Relaxed structures from a DFT study of interstitial K in Sb2Se3 (Pnma)

They can include metastable forms and reference structures, such as a clean host or a free molecule. Learned potentials proposed many of the starting structures, and made any amorphous part.

A periodic cell (KSb24Se36, charge -1), relaxed in r2SCAN+rVV10:
61
Lattice="0 0 -11.609 0 -11.9659 0 -12.0115 0 0" pbc="T T T"
Se -10.526 -8.971 -10.964
Sb -4.245 -5.068 -10.964
Sb -4.204 -1.051 -10.975
Se -10.512 -1.04 -10.969
Sb -4.19 -9.09 -10.932
Se -10.61 -5.005 -10.883
Se -6.626 -5.045 -9.869
Se -6.581 -0.975 -9.892
Se -6.571 -9.153 -9.832
Sb -11.659 -10.986 -9.651
Sb -11.863 -7.011 -9.598
Sb -11.843 -2.983 -9.606
Se -3.412 -7.045 -9.174
Se -3.399 -3.052 -9.197
Se -3.385 -11.057 -9.112
Se -9.479 -10.948 -8.093
Se -9.622 -6.975 -8.119
Se -9.61 -2.953 -8.117
Sb -5.729 -7.172 -7.82
Sb -5.668 -2.888 -7.781
Sb -5.569 -11.022 -7.595
Se -0.796 -4.97 -7.44
Se -0.773 -8.976 -7.328
Se -0.728 -0.932 -7.309
Sb -10.292 -4.968 -6.417
Sb -10.354 -8.967 -6.288
Se -4.415 -8.997 -6.275
Se -4.807 -5.032 -6.313
Sb -10.332 -0.96 -6.268
Se -4.381 -1.082 -6.245
Se -7.672 -7.784 -5.552
Se -7.698 -2.36 -5.519
Sb -1.692 -6.948 -5.396
Sb -7.461 -5.059 -5.371
Sb -1.695 -2.891 -5.375
Sb -1.767 -10.897 -5.343
Se -7.413 -11.079 -4.925
Se -11.319 -6.984 -4.357
Se -11.388 -10.936 -4.275
Se -11.311 -2.921 -4.339
Sb -6.299 -9.051 -3.747
Sb -6.283 -1.123 -3.726
Se -2.248 -4.93 -3.584
Se -2.485 -8.906 -3.527
Se -2.479 -0.974 -3.522
K -5.225 -5.143 -3.184
Se -8.486 -9.004 -2.124
Se -8.48 -1.124 -2.114
Sb -0.317 -8.9 -1.979
Se -8.381 -5.082 -2.013
Sb -0.299 -0.935 -2.001
Sb -0.165 -4.924 -1.87
Se -5.3 -11.031 -1.323
Se -5.337 -7.19 -1.05
Se -5.331 -2.959 -1.123
Se -1.549 -6.877 -0.662
Se -1.518 -2.951 -0.663
Se -1.524 -10.896 -0.635
Sb -7.706 -11.077 -0.365
Sb -7.809 -7.045 -0.269
Sb -7.79 -3.135 -0.275

A periodic cell (KSb24Se36, charge +1), relaxed in HSE06:
61
Lattice="0 0 -11.609 0 -11.9659 0 -12.0115 0 0" pbc="T T T"
Sb -4.178 -8.967 -11.401
Sb -4.217 -4.942 -11.269
Sb -4.224 -1.031 -11.279
Se -10.537 -5.015 -10.999
Se -10.542 -1.052 -11.004
Se -10.484 -9.013 -10.907
Se -6.504 -8.988 -10.306
Se -6.532 -5.001 -10.131
Se -6.536 -0.991 -10.135
Sb -11.749 -11.023 -9.7
Sb -11.753 -7 -9.698
Sb -11.698 -3.028 -9.646
Se -3.295 -10.964 -9.536
Se -3.309 -6.988 -9.529
Se -3.453 -2.989 -9.45
Se -9.718 -11.077 -8.029
Se -9.722 -6.886 -8.026
Se -9.581 -3 -8.046
Sb -5.299 -11.06 -7.942
Sb -5.325 -6.85 -7.946
Sb -5.59 -2.968 -7.895
K -7.636 -8.982 -7.452
Se -0.858 -8.965 -7.316
Se -0.741 -4.946 -7.246
Se -0.743 -1.014 -7.25
Se -4.45 -8.958 -6.458
Se -4.415 -4.918 -6.467
Se -4.412 -1.034 -6.458
Sb -10.367 -4.956 -6.269
Sb -10.369 -1.041 -6.278
Sb -10.625 -8.974 -6.148
Sb -1.858 -6.924 -5.357
Sb -1.777 -2.956 -5.378
Sb -1.859 -10.953 -5.348
Se -7.549 -3.031 -5.239
Se -7.645 -11.032 -5.078
Se -7.639 -6.984 -5.068
Se -11.477 -6.981 -4.351
Se -11.477 -10.958 -4.345
Se -11.453 -2.987 -4.295
Sb -6.436 -9.015 -3.795
Sb -6.424 -4.992 -3.845
Sb -6.436 -1.059 -3.849
Se -2.554 -8.95 -3.559
Se -2.548 -4.981 -3.555
Se -2.554 -0.96 -3.551
Se -8.534 -8.983 -2.188
Se -8.512 -4.965 -2.218
Se -8.518 -1.044 -2.213
Sb -0.376 -8.944 -2.079
Sb -0.395 -4.929 -2.03
Sb -0.391 -0.982 -2.04
Se -5.37 -10.99 -1.535
Se -5.364 -6.971 -1.535
Se -5.374 -2.998 -1.483
Se -1.503 -10.926 -0.693
Se -1.503 -6.955 -0.688
Se -1.542 -2.954 -0.666
Sb -7.745 -3.009 -0.452
Sb -7.71 -10.983 -0.434
Sb -7.708 -6.999 -0.441

A periodic cell (KSb24Se36, charge -1), relaxed in HSE06:
61
Lattice="0 0 -11.609 0 -11.9659 0 -12.0115 0 0" pbc="T T T"
Sb -4.509 -1.047 -11.383
Se -10.169 -8.862 -11.271
Sb -4.24 -8.918 -11.178
Sb -4.286 -4.957 -11.24
Se -10.186 -5.043 -11.053
Se -10.336 -1.205 -11.064
Se -6.639 -8.922 -10.224
Se -6.65 -5.01 -10.2
Se -6.747 -0.981 -10.157
K -1.437 -0.902 -9.92
Sb -11.267 -3.194 -9.729
Sb -11.562 -7.371 -9.592
Sb -11.486 -10.275 -9.537
Se -3.601 -10.819 -9.421
Se -3.47 -6.949 -9.425
Se -3.611 -3.052 -9.446
Se -9.517 -10.812 -7.895
Se -9.529 -7.155 -7.89
Se -9.396 -3.022 -7.887
Sb -5.653 -10.887 -7.785
Sb -5.582 -6.911 -7.825
Sb -5.659 -2.939 -7.792
Se -0.62 -5.031 -7.202
Se -0.619 -0.95 -7.02
Se -0.679 -9.014 -6.878
Se -4.41 -0.93 -6.561
Se -4.441 -8.903 -6.461
Se -4.442 -4.92 -6.475
Sb -10.295 -5.065 -6.186
Sb -10.259 -1.054 -6.115
Sb -10.254 -9.002 -5.995
Sb -1.699 -2.989 -5.27
Se -7.446 -11.004 -5.192
Sb -1.751 -10.955 -5.193
Se -7.456 -6.991 -5.187
Sb -1.741 -6.919 -5.249
Se -7.455 -2.991 -5.194
Se -11.304 -3.011 -4.295
Se -11.392 -6.924 -4.179
Se -11.405 -11.046 -4.111
Sb -6.299 -8.989 -3.872
Sb -6.346 -4.999 -3.819
Sb -6.337 -1.031 -3.782
Se -2.536 -8.906 -3.47
Se -2.427 -4.933 -3.432
Se -2.485 -1.099 -3.442
Se -8.45 -8.981 -2.343
Se -8.509 -4.953 -2.322
Se -8.51 -0.995 -2.296
Sb -0.347 -8.936 -2.008
Sb -0.278 -4.994 -1.852
Sb -0.311 -1.035 -1.915
Se -5.327 -6.956 -1.615
Se -5.384 -10.971 -1.528
Se -5.417 -2.967 -1.504
Se -1.521 -10.92 -0.704
Se -1.52 -3.059 -0.551
Sb -7.771 -10.948 -0.514
Sb -7.659 -6.976 -0.516
Se -1.453 -6.972 -0.55
Sb -7.946 -3.01 -0.444

A periodic cell (KSb24Se36, charge +1), relaxed in DD-RSH-CAM:
61
Lattice="0 0 -11.609 0 -11.9659 0 -12.0115 0 0" pbc="T T T"
Sb -4.172 -8.968 -11.405
Sb -4.211 -4.942 -11.272
Sb -4.219 -1.032 -11.282
Se -10.533 -5.019 -11.007
Se -10.538 -1.052 -11.011
Se -10.483 -9.014 -10.916
Se -6.502 -8.988 -10.298
Se -6.532 -5.001 -10.12
Se -6.536 -0.991 -10.123
Sb -11.759 -11.023 -9.711
Sb -11.764 -7.002 -9.709
Sb -11.707 -3.03 -9.656
Se -3.291 -10.964 -9.532
Se -3.306 -6.988 -9.524
Se -3.451 -2.988 -9.442
Se -9.584 -2.999 -8.051
Se -9.721 -11.077 -8.037
Se -9.725 -6.886 -8.033
Sb -5.3 -11.065 -7.936
Sb -5.327 -6.846 -7.94
Sb -5.6 -2.968 -7.887
K -7.638 -8.982 -7.451
Se -0.861 -8.965 -7.328
Se -0.738 -4.946 -7.256
Se -0.741 -1.013 -7.26
Se -4.413 -4.915 -6.455
Se -4.451 -8.957 -6.448
Se -4.411 -1.036 -6.446
Sb -10.361 -4.957 -6.263
Sb -10.363 -1.039 -6.271
Sb -10.624 -8.974 -6.149
Sb -1.865 -10.953 -5.352
Sb -1.864 -6.925 -5.361
Sb -1.782 -2.957 -5.38
Se -7.551 -3.032 -5.25
Se -7.647 -11.034 -5.085
Se -7.64 -6.983 -5.074
Se -11.478 -10.958 -4.332
Se -11.477 -6.98 -4.339
Se -11.453 -2.987 -4.283
Sb -6.416 -4.992 -3.853
Sb -6.43 -1.06 -3.858
Sb -6.429 -9.015 -3.803
Se -2.55 -8.95 -3.551
Se -2.544 -4.981 -3.547
Se -2.551 -0.96 -3.543
Se -8.537 -8.983 -2.194
Se -8.516 -4.964 -2.226
Se -8.521 -1.044 -2.22
Sb -0.363 -8.943 -2.071
Sb -0.383 -4.927 -2.019
Sb -0.379 -0.982 -2.03
Se -5.371 -10.992 -1.546
Se -5.366 -6.969 -1.545
Se -5.376 -2.998 -1.493
Se -1.506 -10.924 -0.688
Se -1.506 -6.954 -0.682
Se -1.545 -2.953 -0.657
Sb -7.717 -10.983 -0.43
Sb -7.716 -6.998 -0.437
Sb -7.751 -3.008 -0.449

A periodic cell (KSb24Se36, charge -1), relaxed in DD-RSH-CAM:
61
Lattice="0 0 -11.609 0 -11.9659 0 -12.0115 0 0" pbc="T T T"
Sb -4.506 -1.043 -11.372
Se -10.172 -8.862 -11.273
Sb -4.234 -8.919 -11.183
Sb -4.281 -4.957 -11.241
Se -10.192 -5.05 -11.057
Se -10.341 -1.203 -11.066
Se -6.641 -8.923 -10.219
Se -6.653 -5.011 -10.193
Se -6.755 -0.982 -10.148
K -1.443 -0.905 -9.917
Sb -11.279 -3.201 -9.725
Sb -11.579 -7.355 -9.598
Sb -11.494 -10.285 -9.54
Se -3.6 -10.822 -9.414
Se -3.462 -6.949 -9.42
Se -3.608 -3.05 -9.439
Se -9.511 -10.818 -7.901
Se -9.526 -7.152 -7.898
Se -9.389 -3.021 -7.893
Sb -5.665 -10.888 -7.779
Sb -5.59 -6.909 -7.823
Sb -5.671 -2.938 -7.785
Se -0.621 -5.028 -7.207
Se -0.618 -0.949 -7.019
Se -0.676 -9.016 -6.89
Se -4.409 -0.928 -6.551
Se -4.438 -8.903 -6.455
Se -4.439 -4.918 -6.466
Sb -10.288 -5.063 -6.183
Sb -10.25 -1.05 -6.111
Sb -10.247 -9.001 -5.995
Sb -1.747 -6.923 -5.251
Sb -1.705 -2.988 -5.273
Se -7.448 -11.004 -5.198
Sb -1.758 -10.955 -5.194
Se -7.457 -6.992 -5.198
Se -7.457 -2.991 -5.198
Se -11.304 -3.012 -4.29
Se -11.387 -6.927 -4.178
Se -11.402 -11.042 -4.107
Sb -6.289 -8.988 -3.875
Sb -6.337 -5.001 -3.823
Sb -6.326 -1.031 -3.782
Se -2.541 -8.905 -3.464
Se -2.431 -4.935 -3.429
Se -2.489 -1.094 -3.438
Se -8.456 -8.979 -2.351
Se -8.515 -4.955 -2.331
Se -8.515 -0.994 -2.304
Sb -0.336 -8.937 -2.007
Sb -0.265 -4.995 -1.855
Sb -0.302 -1.034 -1.913
Se -5.32 -6.958 -1.623
Se -5.38 -10.967 -1.537
Se -5.41 -2.968 -1.515
Se -1.517 -10.914 -0.693
Sb -7.776 -10.946 -0.515
Sb -7.663 -6.978 -0.52
Se -1.452 -6.972 -0.543
Se -1.516 -3.065 -0.543
Sb -7.949 -3.01 -0.448
